DFT results

Cs2SiAsP (Ima2); PBEsol; mean atomic volume 33.6 Å^3/atom
Ru2NiSnSi2 (P4/mmm); SevenNet-l3i5 (machine-learned potential) (remark: doubtful: it relaxed to a cell whose proportions differ from the given one's by over 8%); mean atomic volume 14.4 Å^3/atom
PbCd2SSe2 (Imm2); HISS+SOC; mean atomic volume 30.6 Å^3/atom
intermetallic TaRuCoAl (Pmmm); PBEsol; mean atomic volume 13.6 Å^3/atom
CuAlBaTe2Se (Cmc21); PBEsol; mean atomic volume 25.9 Å^3/atom
ordered Sn0.5Ge0.5Pb2 (Cm); AM05; mean atomic volume 37.8 Å^3/atom
PbH4 (lead hydride) (C2/c); PET-MAD-S 1.6+D3(BJ) (machine-learned potential); mean atomic volume 16.5 Å^3/atom
intermetallic YFe2Al2 (I4/mmm); MACE-MPA-0 (machine-learned potential); mean atomic volume 16.6 Å^3/atom
intermetallic CoPt3Al12 (P4/mmm), -0.75% (001) biaxial strain; r2SCAN; mean atomic volume 14.2 Å^3/atom
HfV3Cd2C2 (hafnium vanadium cadmium carbide) (P3m1); PBEsol; mean atomic volume 14.0 Å^3/atom
Heusler-type Mn3Si; HISS (remark: doubtful); mean atomic volume 15.6 Å^3/atom; vs measured: volume = 11.71 Å³/atom (diffraction)
PbHgS2 (lead mercury sulfide) (R-3m), at p = 1.5 GPa; vdW-DF; mean atomic volume 25.0 Å^3/atom
Zr3VMoC5 (zirconium vanadium molybdenum carbide) (Cm); HSE06; mean atomic volume 11.4 Å^3/atom
Sn9Si2C (P3m1); GFN1-xTB (tight binding); mean atomic volume 27.9 Å^3/atom
Ga2MgSe2S2 (C2); r2SCAN; mean atomic volume 23.6 Å^3/atom
SnZnS2 (tin zinc sulfide) (P-3m1); PBEsol; mean atomic volume 19.7 Å^3/atom